Calculated properties

formula; symmetry; case; functional; remark; result; observed
WNbO5; I4mm, #107; -; GGA-PBEsol; -; density of states within about 0.2 eV of the Fermi level 0.274 states/eV per atom; -
Cu5Ni; P4/mmm, #123; +1% [100] uniaxial strain; GGA-PBE; -; "density of states within about 0.2 eV of the Fermi level 0.478 states/eV per atom; energy relative to the unstrained cell 0.680 meV/atom; uniaxial stress, positive in tension 1.370 GPa"; -
ordered Ta2.5Nb0.5Sb; P-4m2, #115; (001)-plane biaxial strain: +1%; LAK; -; "density of states within about 0.2 eV of the Fermi level 0.347 states/eV per atom; energy relative to the unstrained cell 4.751 meV/atom; mean in-plane stress, positive in tension 4.062 GPa"; -
tungsten(IV) oxide (WO2); P4_2/mnm, #136; using the SnO2 cell parameters; MS2; -; density of states within about 0.2 eV of the Fermi level 0.852 states/eV per atom; -
zincblende hafnium mononitride; -; (110)-plane biaxial strain: -1%; GGA-PBE; -; "density of states within about 0.2 eV of the Fermi level 0.317 states/eV per atom; mean Fermi velocity 7.475 10⁵ m/s"; -
GeSb2Se4; R-3m, #166; applied [11-20]–[0001] shear of +3.38%; DFT-LDA; doubtful; density of states within about 0.2 eV of the Fermi level 0.310 states/eV per atom; -
VZrH3; Cmcm, #63; -; GGA-PBEsol; -; "density of states within about 0.2 eV of the Fermi level 0.568 states/eV per atom; spin polarisation near the Fermi level 14.10 %; largest spin moment on one atom 0.419 μB"; -
CdSnS2; P4/mmm, #123; -; LDA (VWN); -; density of states within about 0.2 eV of the Fermi level 0.188 states/eV per atom; -
MnO2; Pnnm; +3% uniaxial strain along [001]; GGA-PBE; -; "density of states within about 0.2 eV of the Fermi level 0.152 states/eV per atom; largest spin moment on one atom 2.444 μB"; unstrained MnO2 (P42/mnm): ordered moment = 2.34 μB (for Mn)
B11 AgTi; P4/nmm, #129; -; GGA-PBEsol; -; "density of states within about 0.2 eV of the Fermi level 0.464 states/eV per atom; mean Fermi velocity 3.969 10⁵ m/s"; -
Ti2LaCaO6; Fm-3m, #225; at a pressure of 3 GPa; r²SCAN; -; density of states within about 0.2 eV of the Fermi level 0.250 states/eV per atom; -
NbTa2CN2; Pm, #6; -; r²SCAN+rVV10; -; density of states within about 0.2 eV of the Fermi level 0.208 states/eV per atom; -
orthorhombic chromium monoboride; -; +2% strain along the [010] axis, no transverse cell relaxation; r²SCAN+rVV10; -; "density of states within about 0.2 eV of the Fermi level 0.625 states/eV per atom; mean Fermi velocity 3.512 10⁵ m/s; energy relative to the unstrained cell 6.350 meV/atom; uniaxial stress, positive in tension 12.13 GPa"; -
Ga2Ti2YSb; P4mm, #99; at a pressure of 2 GPa; SCAN; -; density of states within about 0.2 eV of the Fermi level 0.651 states/eV per atom; -
FeNi3B2; Fmm2; +0.75% biaxial strain in the (100) plane; GGA-PBE; -; "density of states within about 0.2 eV of the Fermi level 0.808 states/eV per atom; spin polarisation near the Fermi level -28.82 %; largest spin moment on one atom 1.943 μB; energy relative to the unstrained cell 1.222 meV/atom; mean in-plane stress, positive in tension 2.884 GPa"; -
SnTaSr2O6; P4/mmm, #123; -; r²SCAN; doubtful; density of states within about 0.2 eV of the Fermi level 0.178 states/eV per atom; -
ordered Hf0.6Zr0.4C; C2/m, #12; +1.6% strain along the [001] axis, no transverse cell relaxation; WC; -; density of states within about 0.2 eV of the Fermi level 0.148 states/eV per atom; -
TiTaHfO6; Imm2, #44; -; GGA-PBEsol; -; "density of states within about 0.2 eV of the Fermi level 0.574 states/eV per atom; spin polarisation near the Fermi level 91.35 %; largest spin moment on one atom 0.740 μB"; -
VSnHfSe6; P3m1; on the lattice of VSnPtSe6; rev-vdW-DF2; -; "density of states within about 0.2 eV of the Fermi level 0.370 states/eV per atom; spin polarisation near the Fermi level 68.48 %; largest spin moment on one atom 1.376 μB"; -
Li2AuAsTe4; P-42m, #111; (110)-plane biaxial strain: -2.4%; PBE+D4; -; "density of states within about 0.2 eV of the Fermi level 0.497 states/eV per atom; energy relative to the unstrained cell 2.110 meV/atom; mean in-plane stress, positive in tension -0.378 GPa"; -
NbMo; Cmmm; +3% biaxial strain in the (100) plane, other dimensions held; TPSS; -; "density of states within about 0.2 eV of the Fermi level 0.741 states/eV per atom; mean Fermi velocity 6.594 10⁵ m/s"; -
CoRu; R-3m, #166; -; RPBE; not the ground state; "density of states within about 0.2 eV of the Fermi level 1.306 states/eV per atom; mean Fermi velocity 4.237 10⁵ m/s; spin polarisation near the Fermi level -16.49 %; largest spin moment on one atom 1.069 μB"; -
Cd3In2Ge3C2; P-6m2; at 3 GPa; r²SCAN; -; density of states within about 0.2 eV of the Fermi level 0.386 states/eV per atom; -
PdHfO3; R-3; on the lattice of NiHfO3; GGA-PBE; -; density of states within about 0.2 eV of the Fermi level 0.898 states/eV per atom; -